First-principles data

Si3Ge2Sn (space group P3m1), +2.4% equibiaxial strain in (10-10) / DFT (PBEsol) / lattice parameter c: 10.14 angstrom / calculated density: 4.055 g/cm^3 / average nearest-neighbor distance: 2.450 angstrom / minimum first-shell coordination distance d_min of Ge: 2.440 angstrom / longest Ge bond length in the first coordination shell: 2.574 angstrom / out-of-plane strain normal to (10-10): -1.697 %
Nd2O2Se (space group P-3m1), -2% equibiaxial strain in (0001) / DFT (PBE) / electron spin polarization in an energy window around EF: 100 % / maximum local spin moment: 2.864 μ_B / avg. in-plane stress (+ = tension): -3.268 GPa
nitratine (NaNO3), +2.4% equibiaxial strain in (0001) / DFT (PBEsol) / low-frequency dielectric constant: 5.6 [measured: unstrained NaNO3 (R-3c): static permittivity = 5.2 (293 K)]
gamma-VLi3O4, [001] axis strained uniaxially by +3% / DFT (PBEsol) / atomic volume: 10.9 A^3/atom [measured: unstrained VLi3O4 (Pmn21): volume = 10.65 Å³/atom (diffraction)]
Sn2CO2, 2D form, strained +1.5% along both in-plane axes / DFT (r2SCAN) / CBM depth below vacuum: 5.94 eV
Ag2AuCo (space group Pmm2), ferromagnetic (001) planes stacked antiferromagnetically / DFT (PBEsol) / atomic volume: 15.3 A^3/atom
ordered In0.5Ga0.5Sb (space group Cm), -2.4% equibiaxial strain in (100) / PET-OMAD-S (machine-learned potential) / atomic volume: 30.4 A^3/atom
cubic CsMnF3 (space group Pm-3m) / DFT (r2SCAN) (remark: not the ground state) / maximum local spin moment: 4.637 μ_B [measured: ordered moment = 4.77 μB (for Mn, 10 K, neutron powder diffraction)]
VTi3O8 (space group Cm), +1% equibiaxial strain in (001) / DFT (PBE) / atomic volume: 11.7 A^3/atom
Co3S4 (space group Fd-3m), [001] axis strained uniaxially by +0.8% / DFT (PBE) / calculated density: 5.044 g/cm^3 / average nearest-neighbor distance: 2.166 angstrom / minimum first-shell coordination distance d_min of Co: 2.130 angstrom / longest Co bond length in the first coordination shell: 2.263 angstrom / mean transverse strain ε_trans: -0.261 % [measured: unstrained Co3S4 (linnaeite, Fd-3m): density = 4.88 g/cm³ (calculated from X-ray cell)]
SnTa (space group P63mc) / DFT (PBEsol) / average DOS within approximately ±0.2 eV of the Fermi level: 0.984 states/eV per atom
TiSi5N8 (space group I-4), at 9 GPa / RPBE / theoretical lowest direct band-gap energy E_dir: 2.956 eV
SnZn2GeO6 (space group R3) / MACE-MPA-0+D3(BJ) (machine-learned potential) / minimum optical phonon frequency ω_min at the Γ point (imaginary modes negative): 113.7 cm⁻¹
BAl2Sb3 (space group I-4m2) / DFT (r2SCAN) (remark: without LO-TO splitting) / highest Γ-point phonon frequency: 508 cm⁻¹
A15 OsNb3 / PBEsol+SOC / average DOS within approximately ±0.2 eV of the Fermi level: 0.690 states/eV per atom
La2O3 (space group P-4m2) / hybrid DFT (HSE06) / theoretical lowest direct band-gap energy E_dir: 3.594 eV [measured: La2O3 (C-form, Ia-3): optical gap = 5.6 eV (film, onset of strong absorption, UV absorption edge)]
AlB3N2As2 (space group R3m) / MACE-MPA-0 (machine-learned potential) / atomic volume: 11.2 A^3/atom
wurtzite BP (space group P63mc) / DFT-LDA / atomic volume: 11.3 A^3/atom [measured: BP (F-43m): volume = 11.68 Å³/atom (diffraction)]
CoMnCs2I6 (space group P-3m1) / DFT (PBE) / atomic volume: 40.9 A^3/atom
Lu3GaO6 (space group R3) / SevenNet-l3i5 (machine-learned potential) (remark: without LO-TO splitting) / highest Γ-point phonon frequency: 607 cm⁻¹
NiRuGeSi (space group Pm), -3% equibiaxial strain in (001) / DFT-LDA / average DOS within approximately ±0.2 eV of the Fermi level: 0.344 states/eV per atom
La8N4Te3Se3 (space group Pm) / DFT (r2SCAN) / theoretical lowest direct band-gap energy E_dir: 1.002 eV
CsCl-type NiSi / RPBE / average DOS within approximately ±0.2 eV of the Fermi level: 0.339 states/eV per atom / average Fermi velocity: 6.739 10⁵ m/s
ordered W3Ga0.5Al0.5 (space group Pm-3) / PET-OMat-S (machine-learned potential) / atomic volume: 15.7 A^3/atom
PtNi (space group Pm-3m), P = 1.5 GPa / EAM (force field) / modulus of rigidity (Hill average): 41.40 GPa / modulus of elasticity (Hill average): 116.8 GPa / stiffness matrix element C11: 229.4 GPa / stiffness matrix element C12: 210.5 GPa / stiffness matrix element C44: 97.44 GPa / νH: 0.410
Ga4P2AsSb (space group Pmm2) / DFT (PBE) (remark: without LO-TO splitting) / highest Γ-point phonon frequency: 323 cm⁻¹
SnO2, 2D form / DFT (PBEsol) / CBM depth below vacuum: 5.61 eV
rock-salt ScN (space group Fm-3m), +3.38% shear strain between [110] and [001] / DFT (PBEsol) / minimum optical phonon frequency ω_min at the Γ point (imaginary modes negative): 294.7 cm⁻¹
hexagonal diamond Si (space group P63/mmc), -2.25% biaxial strain in the (0001) plane / DFT (PBEsol) / minimum optical phonon frequency ω_min at the Γ point (imaginary modes negative): 91.81 cm⁻¹ / one-third of the trace of the high-frequency dielectric tensor: 13.47 [measured: unstrained Si (Fd-3m): electronic permittivity = 11.83 (at 3542 nm, at 0.35 eV, below the gap)]
ordered PtGe0.25Si0.75 (space group R3m) / DFT (PBEsol) (remark: doubtful: it includes the strain energy of another functional's geometry) / formation enthalpy: -0.52 eV per atom
La2Ru3Pt3B4 (space group P6/mmm) / DFT (PBEsol) / average DOS within approximately ±0.4 eV of the Fermi level: 0.485 states/eV per atom
ordered Ge0.5Si0.5O2 (space group Cmmm), [100] axis strained uniaxially by +0.75% / WC / theoretical lowest direct band-gap energy E_dir: 3.006 eV